With PBE+U, we obtain for RbV3O6F (space group R-3) a volume of 12.1 Å³ per atom. With DFT-PBEsol, we obtain for SnTi2SrO6 (space group P4/mmm) (at 3 gigapascals) a volume of 11.7 Å³ per atom. Measurements on unstrained GaCuO2 (R-3m) find a density of 6.034 g/cm³ (X-ray). Calculations on GaCuO2 (space group Cmc21) (under biaxial strain of +3% in the (010) plane) with rev-vdW-DF2 yield a lattice constant a of 3.298 angstrom, a b-axis length of 5.673 angstrom, a lattice parameter c of 10.30 angstrom, a theoretical density of 5.699 g cm⁻³, an average nearest-neighbour interatomic distance of 1.902 angstrom and a shortest O–neighbor distance in the first coordination shell of 1.846 angstrom. With HSEsol, we obtain for Sn2Ge3Si3 (space group P3m1) a calculated band gap of 0.16 eV. With PBE+U, we obtain for VFeAgO4 (space group Imma) a total magnetic moment per atom of 0.57 μ_B/atom. In the lab, unstrained Fe4LaP12 (Im-3) shows a band gap of 0 eV (a metal, no gap). With DFT-PBEsol, we obtain for filled skutterudite Fe4LaP12 (ε_biax = +2.25% in the (001) plane, all other strains zero) a calculated band gap of 0.00 eV. With MACE-MPA-0 (machine-learned potential), we obtain for La2ZrTiO7 (space group Cmc21) a volume of 14.1 Å³ per atom. With PET-OMat-S (machine-learned potential), we obtain for HfSiC2 (space group R3m) a stiffness matrix element C44 of 21.72 GPa, a VRH Poisson's ratio of 0.347, a polycrystalline longitudinal sound velocity of 5.685 km s⁻¹, an aggregate shear-wave velocity V_S of 2.751 km s⁻¹ and a Θ_D (elastic) of 388.0 K. With PET-OMat-S (machine-learned potential), we obtain for Al2In5N7 (space group C2) (under biaxial strain of +0.8% in the (001) plane) an E(ε) − E(0) of 1.280 meV per atom and a mean in-plane stress (negative in compression) of 1.737 GPa. With MACE-MPA-0+D3(BJ) (machine-learned potential), we obtain for Zr3Hf3Si2O16 (space group C2) a bulk modulus of 219 GPa. With PET-OMat-S (machine-learned potential), we obtain for Zn2Ta (space group Cmmm) ([001] axis strained uniaxially by -1.6%) an E(ε) − E(0) of 1.834 meV per atom and an applied uniaxial stress (σ > 0 for tension) of -2.235 GPa. In experiments on RuSrO3 (orthorhombic, Pnma) at ambient pressure, the density is 6.484 g/cm³. With DFT-PBEsol, we obtain for cubic RuSrO3 (at 7.5 gigapascals) a lattice constant a of 3.860 angstrom, a theoretical density of 6.832 g cm⁻³, an average nearest-neighbour interatomic distance of 2.090 angstrom, a shortest O–neighbor distance in the first coordination shell of 1.930 angstrom, a largest O–ligand distance in the first coordination shell of 1.930 angstrom and a (V − V_0)/V_0 of -3.840 %.